{"compound": "La2TiNiS6", "space_group": "Fm-3m", "method": "SevenNet-l3i5 (machine-learned potential)", "ΔEf [eV per atom]": -1.35}
{"compound": "Hf2PbCaO6", "space_group": "P4/mmm", "method": "HSE06@PBE", "calculated band gap Eg [eV]": 4.44}
{"compound": "cubic ZrO2", "measured": "volume = 11.34 Å³/atom (diffraction)", "method": "r2SCAN", "remark": "doubtful", "volume per atom [Å³ per atom]": 11.0}
{"compound": "Si3GeSn2", "space_group": "Imm2", "method": "PBE", "volume per atom [Å³ per atom]": 25.6}
{"compound": "Al2CuCo", "space_group": "Fm-3m", "system": "using the RhCuAl2 cell parameters", "method": "PBEsol", "magnetic moment [μB/atom]": 0.00}
{"compound": "ordered Ge0.75Si0.25", "space_group": "C2/m", "method": "r2SCAN", "minimum optical phonon frequency ω_min at the Γ point (imaginary modes negative) [1/cm]": 92.34}
{"compound": "anti-CdI2-type Ti2O", "space_group": "P-3m1", "system": "+1.5% equibiaxial strain in (0001)", "method": "GFN1-xTB (tight binding)", "mean density of states in a window of roughly ±0.2 eV centred on EF [states/eV per atom]": 2.083, "average Fermi velocity [10⁵ m/s]": 0.820, "strain energy Es [meV atom⁻¹]": 4.921, "average in-plane stress (tensile positive) [GPa]": 3.677}
{"compound": "zinc-blende GaAs", "space_group": "F-43m", "measured": "volume = 22.59 Å³/atom (diffraction)", "method": "PBEsol", "volume per atom [Å³ per atom]": 22.7}
{"compound": "Ge2Si", "space_group": "C2/m", "system": "-0.5% biaxial strain in the (001) plane", "method": "PBE", "minimum optical phonon frequency ω_min at the Γ point (imaginary modes negative) [1/cm]": 85.43}
{"compound": "alumotantite (TaAlO4)", "system": "under uniaxial strain of +2% in the [010] direction, other dimensions fixed", "method": "PBEsol", "CBM effective mass [m_e]": 0.87}
{"compound": "SnCd3Ga2O8", "space_group": "Cm", "method": "mBJ", "CBM effective mass [m_e]": 0.31}
{"compound": "GaIn4P2As3", "space_group": "Imm2", "system": "+3% equibiaxial strain in (100)", "method": "PBE", "strain energy Es [meV atom⁻¹]": 16.38, "average in-plane stress (tensile positive) [GPa]": 3.138}
{"compound": "InScN2", "space_group": "P3m1", "system": "on the lattice of InGaN2", "method": "PBEsol", "remark": "without LO-TO splitting", "highest optical phonon frequency at Γ [1/cm]": 650}
{"compound": "MgNaSb", "space_group": "P4/nmm", "system": "-1.2% equibiaxial strain in (001)", "method": "MS2", "strain energy Es [meV atom⁻¹]": 2.326, "average in-plane stress (tensile positive) [GPa]": -0.869}
{"compound": "H4NF", "space_group": "P63mc", "system": "+6.75% shear strain between [1-100] and [0001]", "measured": "unstrained H4NF (P63mc): highest zone-centre phonon = 2876 cm⁻¹ (powder, Raman spectroscopy)", "method": "PBE", "remark": "without LO-TO splitting", "highest optical phonon frequency at Γ [1/cm]": 3085}
{"compound": "AlGa2Sb3", "space_group": "I-4m2", "system": "-3% (001) biaxial strain, out-of-plane dimension fixed", "method": "PBE+D3(BJ)", "calculated band gap Eg [eV]": 0.72}